Calculated properties

Within WC, tetragonal Sr2SnTiO6 (I4/m, #87) is found to have a volume of 12.5 Å³ per atom. As measured, LiTaO3 (R3c) has a volume of 10.57 Å³/atom (293 K, diffraction). orthorhombic LiTaO3 (Cmcm, #63) was studied in PET-MAD-S 1.6 (machine-learned potential), where its volume equals 13.8 Å³ per atom. monoclinic TiMoAl4 (P2/c, #13) was studied in MACE-MPA-0 (machine-learned potential), where its bulk modulus equals 149 GPa. Within DFT (LDA), Sb2STe2 (R3m) (-0.5% biaxial strain in the (0001) plane) is found to have a lowest optical phonon at the zone centre (negative if imaginary) of 54.40 cm⁻¹. monoclinic Hg4Cr2As3I3 (Pm, #6) (+1.5% biaxial strain in (100), no Poisson relaxation) was studied in DFT (PBEsol), where its mean distance to the nearest neighbour equals 2.585 Å, its shortest distance from Hg to its first shell of neighbours equals 2.518 Å and its longest distance from Hg to its first shell of neighbours equals 3.370 Å. A two-dimensional structure of Mo2ZrSe6 was studied in DFT (PBE) (remark: doubtful), where its work function equals 5.05 eV. Al2PAs (P3m1) (+1.5% uniaxial strain along [11-20]) was studied in DFT (r2SCAN), where its lowest optical phonon at the zone centre (negative if imaginary) equals 52.32 cm⁻¹, its mean electronic relative permittivity equals 7.807 and its long-wavelength refractive index (mean over directions) equals 2.794. Within DFT (LDA), monoclinic ZrTiS4 (P21/m, #11) is found to have a calculated band gap of 0.33 eV.